crystal  space group  case  measured  functional  remark  result
ordered GaP₀.₅As₀.₅  P3m1  -1.5% biaxial strain in the (0001) plane  -  PBEsol  -  strain normal to the (0001) plane 0.595 %
ordered Cd₀.₅Zn₀.₅Te  R3m  -4.5% biaxial strain in the (0001) plane  -  PBEsol  -  volume 29 Å³/atom
ordered Al₁.₅Ga₀.₅S₃  R3  -  -  r²SCAN  -  hole mass (harmonic mean over directions) 0.686 m_e
FePtB₂  Imma  -  -  PBEsol  -  volume 9 Å³/atom
ordered AlP₀.₂₅As₀.₇₅  P3m1  -  -  PBE  -  density 3.310 g/cm³; mean distance to the nearest neighbour 2.442 Å; lattice constant a 4.003 Å; lattice constant c 13.15 Å; mean distance from the Al site to its 4 nearest neighbours 2.456 Å
HfNbN₂  C2/m  +2.4% uniaxial strain along [100]  -  PBE  -  density of states within about 0.2 eV of the Fermi level 0.343 states/eV per atom; energy relative to the unstrained cell 7.359 meV/atom; uniaxial stress, positive in tension 8.582 GPa
rock-salt zirconium nitride  Fm3̄m  +3% uniaxial strain along [001], other dimensions held  -  PW91  -  density of states at the Fermi level 0.353 states/eV per atom; mean Fermi velocity 9.690 10⁵ m/s; energy relative to the unstrained cell 15.91 meV/atom; uniaxial stress, positive in tension 13.42 GPa
ordered NbAs₀.₅P₀.₅  Pc  -1.5% biaxial strain in the (001) plane  -  PBEsol  -  longest distance from As to its first shell of neighbours 2.604 Å; strain normal to the (001) plane 1.607 %
Mg₇La  P4/mmm  +2% biaxial strain in the (001) plane  -  LDA  -  density of states at the Fermi level 0.573 states/eV per atom
AgSbCl₄  C2/m  +3% biaxial strain in the (100) plane, other dimensions held  -  PBE+D3(BJ)  -  theoretical smallest direct gap 1.522 eV
zinc-blende indium phosphide  -  +2% uniaxial strain along [111]  unstrained InP (zincblende, F-43m): band gap = 1.42 eV (direct)  r²SCAN+rVV10  -  theoretical smallest direct gap 0.950 eV
ordered W₀.₅Mo₀.₅  Cmmm  -3.6% biaxial strain in the (001) plane  -  LAK  -  volume 16 Å³/atom
ordered Hf₀.₅Ti₀.₅Se₂  Cmmm  -  -  r²SCAN  -  longest distance from Hf to its first shell of neighbours 2.714 Å
TaMo  P4/nmm  -  -  LAK  -  density of states within about 0.2 eV of the Fermi level 0.620 states/eV per atom; mean Fermi velocity 6.525 10⁵ m/s
Cd4CF4  I4/mmm  -  -  SevenNet-l3i5 (machine-learned potential)  -  volume 14 Å³/atom
B2 IrAl  Pm3̄m  -  -  PBEsol  -  mean Fermi velocity 4.602 10⁵ m/s
ScPbSe₂I  I4̄m2  -  -  PBEsol  -  density 5.295 g/cm³; mean distance to the nearest neighbour 2.764 Å; lattice constant a 4.478 Å; lattice constant c 16.80 Å; mean distance from the Pb site to its 6 nearest neighbours 3.088 Å
CuZnO₂  R3̄m  at 12 GPa  -  PET-OMat-S (machine-learned potential)  -  enthalpy relative to the Cm structure -64.86 meV/atom
ordered Zn₀.₅Hg₀.₅Br₂  -  two-dimensional structure  -  WC  -  ionization energy 6.8 eV
ilmenite-type manganese metastannate  -  +2.25% shear strain between [11-20] and [0001]  -  r²SCAN  not the ground state  largest spin moment on one atom 4.529 μB
ordered SnS₀.₇₅Se₁.₂₅  Cm  -  -  SevenNet-l3i5+D3(BJ) (machine-learned potential)  -  energy of formation -0.4 eV/atom
Zr₄CN₃  Cmmm  +2% uniaxial strain along [001], other dimensions held  -  PBEsol  -  theoretical band gap 0.0 eV
ordered Sc₀.₆₂₅Al₀.₃₇₅N  P2/m  Pm order with 54% unlike pairs  -  revPBE  doubtful: it includes the strain energy of another functional's geometry  energy relative to the Pm order with 33% unlike pairs 49.60 meV/atom
Ga₂GeSiO₇  Cm  -  -  PBE0@PBE  -  theoretical smallest direct gap 5.370 eV
Ag₄TiS₄  I4̄2m  -  -  MACE-MPA-0 (machine-learned potential)  -  volume 23 Å³/atom
ordered Sc₀.₈₇₅Ga₀.₁₂₅N  C2/m  -  -  PET-OMat-S (machine-learned potential)  -  energy of formation -1.7 eV/atom
ZrCuGa₂  P4/nmm  -  -  PET-MAD-S 1.6 (machine-learned potential)  -  shear modulus (Hill average) 46.34 GPa; Young's modulus (Hill average) 120.6 GPa; elastic constant C11 156.6 GPa; elastic constant C12 88.08 GPa; elastic constant C13 77.23 GPa; elastic constant C33 123.4 GPa
ordered Ga₀.₅In₀.₅N  P4̄m2  -  Ga0.5In0.5N (alloy, wurtzite, P63mc): band gap = 1.75 eV (film, 295 K, optical absorption)  HSE06@PBE  -  theoretical band gap 1.3 eV
TaWSe₄  -  two-dimensional structure, +4.8% uniaxial strain along a shortest lattice vector, other dimensions held  -  PBE  -  work function 5.4 eV
Rb3Lu2P3  R-3m  -  -  PET-OMAD-S (machine-learned potential)  -  bulk modulus 25 GPa
Fe₂PtPd  I4/mmm  -  -  PBE  -  Drude plasma energy (along c) 5.744 eV; resistivity times mean free path, ρλ (mean over directions) 8.508 10⁻¹⁶ Ω m²; resistivity times mean free path, ρλ (in the basal plane) 7.631 10⁻¹⁶ Ω m²; resistivity times mean free path, ρλ (along c) 11.04 10⁻¹⁶ Ω m²
GeSiO4  Cmmm  +1.6% uniaxial strain along [100], other dimensions held  -  PBEsol  -  mean distance to the nearest neighbour 1.821 Å; shortest distance from Si to its first shell of neighbours 1.797 Å; longest distance from Si to its first shell of neighbours 1.833 Å